DFT results

YAgSTe (space group Pmm2), -2% biaxial strain in the (001) plane; DFT-LDA; volume: 23 Å3/atom
ordered HfS1.2Se0.4Te0.4 (space group Cm, #8); PBE+D3(BJ); volume: 24 Å3/atom
HfSiO4 (space group Cmmm, #65), uniaxial [001] strain of +1.5%; revPBE; volume: 11 Å3/atom [observed: unstrained HfSiO4 (I41/amd): volume = 10.73 Å³/atom (diffraction)]
CdBeO2 (space group P3m1, #156); SevenNet-0 (machine-learned potential); volume: 11 Å3/atom
monoclinic ZrO2, under biaxial strain of -1.5% in the (001) plane; GGA-PBE; volume: 12 Å3/atom [observed: unstrained ZrO2 (P21/c): volume = 11.70 Å³/atom (diffraction)]
Zr5CN4 (space group R-3m, #166); GGA-PBEsol; volume: 12 Å3/atom
As (space group Pm-3m); AM05; volume: 19 Å3/atom [observed: As (R-3m): volume = 21.53 Å³/atom (diffraction)]
ordered CdS0.4Se0.4Te0.2 (space group I-4m2, #119), under biaxial strain of -0.75% in the (100) plane; PET-MAD-S 1.6 (machine-learned potential); volume: 28 Å3/atom
ordered Cd0.4Zn0.6S (space group R3m, #160), under biaxial strain of +2.4% in the (0001) plane; Stillinger-Weber (force field); volume: 22 Å3/atom
monoclinic CoSb2 (space group P2_1/c, #14); SevenNet-0 (machine-learned potential); volume: 20 Å3/atom
hcp Cd; PET-MAD-S 1.6 (machine-learned potential) (remark: doubtful: it relaxed to a cell whose proportions differ from the given one's by over 8%); volume: 22 Å3/atom [observed: volume = 21.59 Å³/atom (diffraction)]
VFeRu2 (space group Fm-3m, #225); GGA-PBEsol; volume: 13 Å3/atom